Calculated properties

α-PbO2-type SnO2
functional: PBE
length of lattice vector a: 4.794 Å
unit cell dimension b: 5.830 Å
lattice parameter c: 5.312 Å
crystal density: 6.743 g/cm3
mean nearest-neighbour (NN) spacing: 2.066 Å
shortest interatomic contact: 2.066 Å
experiment: a = 4.714, b = 5.727, c = 5.214 Å (powder, X-ray diffraction, on the paper's own axes); SnO2 (P42/mnm): density = 7 g/cm³ (288 to 298 K)

marcasite FeTe2, (001) surface plane, 11.5 Å thick film
functional: RPBE
remark: doubtful
calculated energy gap: 0.00 eV
experiment: bulk FeTe2 (Pnnm): band gap = 0.35 eV (electrical transport)

trigonal Ti3SrBa2O9 (#164)
functional: SevenNet-0 (machine-learned potential)
V/N: 12.9 A^3/atom

tetragonal Pd2LaSb2 (#129), antimony-site lead (PbSb) (4-fold site), Pb doping level: 25%
functional: LDA
electronic DOS in a window of about ±0.4 eV centered on the Fermi energy: 0.467 states/eV per atom

orthorhombic ReMo2 (#69)
functional: PBE
electronic DOS in a window of about ±0.2 eV centered on the Fermi energy: 0.890 states/eV per atom
Fermi velocity averaged over the Fermi surface: 6.450 10⁵ m/s

trigonal ZnCdSe2 (#156), (11-20) surface plane, 4.1 Å thick film
functional: PBEsol
CBM depth below vacuum: 3.58 eV

rhombohedral NiCoSi4 (#166), nickel-site gold (AuNi), site fraction 1/4
functional: PET-OMat-S (machine-learned potential)
substitution energy: 2.03 eV

tetragonal Ti4ZnAs4Se (#139), (001) surface plane, 7.6 Å thick film
functional: rev-vdW-DF2
electronic DOS in a window of about ±0.2 eV centered on the Fermi energy: 0.922 states/eV per atom

AlLaGe, film, in (110) orientation,, slab thickness of about 8 Å
functional: PBEsol
electron work function: 3.63 eV

Sr2CoH6 (Fm-3m), Bi substituting for Sr, 1 in 8
functional: PBE
electronic DOS in a window of about ±0.4 eV centered on the Fermi energy: 0.203 states/eV per atom

monoclinic Ni4CoFe5 (#10), (110) surface plane, 4.3 Å thick film
functional: MEAM (force field)
surface formation energy: 2.19 J/m2

trigonal Pr2O2Se (#164), (11-20) surface plane, 3.9 Å thick film
functional: PBEsol
mean nearest-neighbour (NN) spacing: 2.310 Å
distance between the top and bottom atomic planes of the slab: 2.291 Å
shortest interatomic contact: 2.147 Å

KCrP2S7 (C2), neutral P-on-S antisite (site 3 of 4), 33-atom cell
functional: PBEsol
total spin magnetic moment of the cell: 8 μ_B
highest spin magnetic moment among all atomic sites: 2.773 μ_B

monoclinic TiZrSi4 (#12), (110) surface plane, 7.0 Å thick film
functional: PBE
electronic DOS in a window of about ±0.2 eV centered on the Fermi energy: 0.450 states/eV per atom

HfZrS4 (C2/m)
functional: PBE+D3(BJ)
length of lattice vector a: 13.06 Å
unit cell dimension b: 3.620 Å
lattice parameter c: 6.265 Å
crystal density: 5.085 g/cm3
mean nearest-neighbour (NN) spacing: 2.543 Å
cell angle beta (conventional cell): 118.7 deg

orthorhombic CoTe2 (#58)
functional: r2SCAN
electronic DOS in a window of about ±0.4 eV centered on the Fermi energy: 0.765 states/eV per atom

trigonal HfCs2F6 (#147), neutral cesium vacancy (VCs), pure-element reservoirs, 27-atom supercell
functional: r2SCAN
remark: doubtful: it includes the strain energy of another functional's geometry
ΔEf: 7.96 eV

GeTe, 2D slab
functional: PBEsol
ionisation energy: 4.08 eV

chalcopyrite InAgSe2 (#122)
functional: PET-MAD-S 1.6+D3(BJ) (machine-learned potential)
E_form: -0.50 eV per atom
experiment: formation enthalpy = -241.8 kJ/mol

RuIr2NiSi8 (Pmmm)
functional: PBEsol
E_form: -0.49 eV per atom

monoclinic ZrO2 (P21/c), (010) surface, 5.2 Å film
functional: HSE06@PBE
calculated energy gap: 3.65 eV
experiment: bulk ZrO2 (P21/c): band gap = 5.5 eV

tetragonal Pb3Sr2 (#127)
functional: MACE-MPA-0 (machine-learned potential)
E_form: -0.45 eV per atom

Ge, (110) surface plane, H-passivated thin film, t = 10.2 Å
functional: PBE
CBM depth below vacuum: 3.82 eV

orthorhombic NiPdSi2 (#31), (100) surface plane, 3.4 Å thick film
functional: PBE
electronic DOS in a window of about ±0.2 eV centered on the Fermi energy: 0.463 states/eV per atom

Y2CoAgSb2 (R3m)
functional: MACE-MPA-0 (machine-learned potential)
c44: 38.70 GPa
Poisson's ratio (Hill): 0.300

MnP-type NiSi (Pnma), (100) surface, 10.4 Å film
functional: PBE
mean nearest-neighbour (NN) spacing: 2.283 Å
distance between the top and bottom atomic planes of the slab: 9.421 Å
shortest interatomic contact: 2.244 Å

tetragonal SnHfGe2O8 (#82)
functional: MACE-MPA-0 (machine-learned potential)
compression modulus: 197 GPa

tetragonal SnNiAu (#139), (001) surface plane, 12.5 Å thick film
functional: LDA
remark: doubtful: it includes the strain energy of another functional's geometry
surface formation energy: 0.99 J/m2

CuPt-ordered Ga2AsSb
functional: PBE
remark: doubtful
electronic DOS in a window of about ±0.4 eV centered on the Fermi energy: 0.039 states/eV per atom

monoclinic Al2In2PAs3 (#8), (010) surface plane, 8.2 Å thick film
functional: PBE0@PBE
calculated energy gap: 2.47 eV

hexagonal ZnHgS2 (#186), (10-10) surface plane, 10.2 Å thick film
functional: r2SCAN
mean nearest-neighbour (NN) spacing: 2.342 Å
distance between the top and bottom atomic planes of the slab: 10.03 Å
shortest interatomic contact: 2.187 Å

rhombohedral TaHfCN (#160), (11-20) surface plane, 6.3 Å thick film
functional: PBEsol
electron work function: 3.76 eV